Simulation summary

In experiments on unstrained WIr (Pmma), the volume is 14.78 Å³/atom (diffraction). According to TM, B19 WIr in Pmma (+0.8% biaxial strain in the (001) plane) has an atomic volume of 15.0 A^3/atom.

At the DFT (LDA) level, Hf2Mo2SSe5Te2 in Pm (remark: doubtful: it includes the strain energy of another functional's geometry) shows a formation enthalpy of -0.78 eV/atom.

According to DFT (LDA), Br6CsMgSb in P312 has a formation enthalpy of -1.46 eV/atom.

According to DFT-r2SCAN, Ni3Si in P63/mmc has an atomic volume of 10.4 A^3/atom.

At the DFT (LDA) level, BiKO2 in C2/c ((010) in-plane biaxial strain of +3%) shows an energy difference ΔE with respect to the unstrained lattice of 11.87 meV atom⁻¹ and a half-trace of the in-plane stress tensor (compression negative) of 3.562 GPa.

At the PET-OMAD-S (machine-learned potential) level, CuNbNi6 in Cmmm (-3% (001) biaxial strain, out-of-plane dimension fixed) (remark: without LO-TO splitting) shows a highest optical phonon frequency at Γ of 323 cm^-1.

According to DFT-PBEsol, BePb3S4 in C2/m has a wavenumber of the lowest-lying optical phonon at the Brillouin zone centre (negative if imaginary) of -78.02 cm^-1, an average high-frequency dielectric constant of 10.56 and a directionally averaged long-wavelength refractive index of 3.249.

At the DFT-r2SCAN level, TaNb5N6 in R32 shows an atomic volume of 10.8 A^3/atom.